Simulation summary

formula; symmetry; case; experiment; functional; volume [A^3/atom]
Zr10Ga3Sb3; P-62m; -; -; r²SCAN+rVV10; 21.2
NaC6H3O5N2·H2O; C2; -; volume 10.05 Å³/atom (203 K, diffraction); r²SCAN+rVV10; 9.7
PbNbSe2; P63/mmc; -; -; r²SCAN+rVV10; 24.3
Pd2Sc2O7; Fd-3m; no spin; -; HSE06 hybrid DFT; 10.6
Ba2La2MgTi3O12; R-3m; -; -; r2SCAN meta-GGA; 12.4
Hf3Co8Ga; R-3m; -; -; r2SCAN meta-GGA; 13.3
HfSn15Te16; R-3m; -; -; r²SCAN+rVV10; 31.3
Hf3SiN2; P6_3/mmc; -; -; r2SCAN meta-GGA; 13.6
ilmenite CdSnO3; R-3; -; -; HSE06 hybrid DFT; 13.0
Ni3Si2; Cmcm; -; -; r2SCAN meta-GGA; 11.1
Pt15RuSe16; Fmmm; -; -; r2SCAN meta-GGA; 21.7
CaZr27Ti26C54; P-1; -; -; r2SCAN meta-GGA; 11.7
Cs3(O2)2; P-1; -; -; r²SCAN+rVV10; 23.9
Pb8Ge7WF48; P-1; -; -; PBE0; 16.3
ordered Sr0.5Ca0.5O; I4_1/amd; -; -; r2SCAN meta-GGA; 15.5
Pd2S3; Pmmn; -; -; r2SCAN meta-GGA; 22.4